Heusler Co2MnGe: theory against experiment

Net moment: calculated: rev-vdW-DF2 1.25 μB/atom; PW91 1.25 μB/atom; HSE 1.346 μB/atom; rVV10 1.25 μB/atom; MS-PBEl 1.25 μB/atom; rev-vdW-DF2+SOC 1.25 μB/atom; DFT-LDA 1.25 μB/atom; revTPSS 1.25 μB/atom; GGA-PBE 1.25 μB/atom; r²SCAN 1.255 μB/atom; OFR2 1.25 μB/atom; LAK 1.272 μB/atom; MGGAC 1.258 μB/atom; GGA-PBEsol 1.25 μB/atom | lab: 1.21 μB (saturation moment per atom, L2_1); 1.27 μB (saturation moment per atom, magnetisation measurement); 1.245 μB (saturation moment per atom, 5 K, SQUID magnetometry); 1.246 μB (saturation moment per atom, L21 Heusler, 5 K, SQUID magnetometry)
Band gap: calculated: optB88-vdW+SOC 0.00 eV; r2SCAN+SOC 0.00 eV; PBEsol+DMFT 0.00 eV; r²SCAN 0.00 eV; OFR2 0.00 eV; rVV10 0.00 eV; DFT-LDA 0.00 eV; revPBE 0.00 eV; WC 0.00 eV; HSE 0.00 eV; GGA-PBEsol 0.00 eV; HISS 0.00 eV; GGA-PBE 0.00 eV; BLYP 0.00 eV | lab: 0 eV (L21 Heusler, metallic, no gap)
Lattice constant a: calculated: vdW-DF-cx 5.665 Å; optB86b-vdW 5.689 Å; GGA-PBEsol 5.653 Å; HSEsol 5.656 Å; HSE 5.874 Å; BEEF-vdW 5.754 Å; rVV10 5.76 Å; OFR2 5.659 Å; B3LYP 5.777 Å; DFT-LDA 5.595 Å; GGA-PBE 5.732 Å; revPBE+D3 5.658 Å; r²SCAN 5.685 Å; PBE0 5.863 Å | lab: 5.743 Å (L21, 298 K); 5.75 Å (L2_1); 5.749 Å
Formation energy: calculated: GGA-PBEsol -0.28 eV/atom; revPBE+D3 -0.336 eV/atom; LAK -0.129 eV/atom; rev-vdW-DF2 -0.232 eV/atom; WC -0.256 eV/atom; GGA-PBE -0.233 eV/atom; DFT-LDA -0.221 eV/atom; HSEsol -0.236 eV/atom; vdW-DF3-opt2 -0.233 eV/atom; PBE+D3 -0.294 eV/atom; r²SCAN -0.273 eV/atom; PBE0 -0.196 eV/atom; MACE-MPA-0 (a learned potential that was trained on PBE), at its own relaxed structure and not DFT's -0.238 eV/atom; HSE -0.186 eV/atom | lab: -127 kJ/mol, or -0.328 eV per atom (formation enthalpy, give or take 0.031, at 298 K, by direct synthesis calorimetry); -126.4 kJ/mol, or -0.3275 eV/atom (formation enthalpy, powder, 298 K, high-temperature direct synthesis calorimetry)
Resistivity at 300 K: calculated: GGA-PBEsol 11 μΩ cm; phonons alone in PBEsol, with the spins held in order, at 300 K 11.04 μΩ cm | lab: 48 μΩ cm (L21 Heusler, 295 K, four-point contact)